Calculated properties

Within LDA, HfPt6Ag (P4/mmm) is found to have a density of states N(E) averaged over approximately E_F ± 0.4 eV of 0.790 states/eV per atom.

Within HSE12, the (100) SrIr2Si2 surface (I4/mmm) (16.4 Å film) is found to have a density of states N(E) averaged over approximately E_F ± 0.2 eV of 0.307 states/eV per atom.

the (110) HgSnBi2 surface (Fm-3m) (13.5 Å film) was studied in HSE06, where its work function φ equals 4.06 eV.

Sr5Pd2Sn (Fmmm) was studied in r²SCAN, where its density of states N(E) averaged over approximately E_F ± 0.4 eV equals 0.562 states/eV per atom.

Within HSE06, the (010) In2GaP2Sb surface (Imm2) (12.5 Å film) is found to have a nearest-neighbor distance averaged over all atoms of 2.475 Å, a slab thickness between the outermost nuclei of 10.73 Å and a shortest interatomic distance of 2.370 Å.

Within WC, BaSrZrMnO6 (F-43m) (remark: not the ground state) is found to have a net magnetization of 0.30 μB per atom.

Within PBEsol, the (101) CrIr surface (P4/mmm) (4.3 Å film) is found to have a work function φ of 5.11 eV.

Within r²SCAN, a phosphorus substitutional on nitrogen (site 5 of 5) in Hf4Zr3C2N5 (I4mm) (20% P) is found to have a lattice parameter a of 3.290 Å, a length of lattice vector c of 34.36 Å, an average nearest-neighbor distance at the 6-coordinate dopant site of 2.612 Å and a ΔV_atom/V_atom of 10.27 %.

Within PBEsol, a (11-20) thin film of KZnP (about 8 Å thick, with Na for the outermost K) is found to have an EA of 3.17 eV.

Within B3PW91, a rhodium substitutional on strontium in rocksalt SrO (1 in 27) (remark: doubtful) is found to have a calculated maximum gap around the Fermi energy of 1.777 eV. In the lab, undoped SrO (rocksalt, Fm-3m) shows a band gap of 6.1 eV (powder, O K-edge XES and XAS).

the (11-20) Hf3N surface (P6_322) (13.8 Å film) was studied in optPBE-vdW, where its work function φ equals 3.56 eV.

Within DD-r²SCANH, a phosphorus substitutional on selenium in antifluorite Na2Se (1 in 8) is found to have a total magnetic moment per cell of 1 μ_B and a max. atomic spin moment m_s of 0.336 μ_B.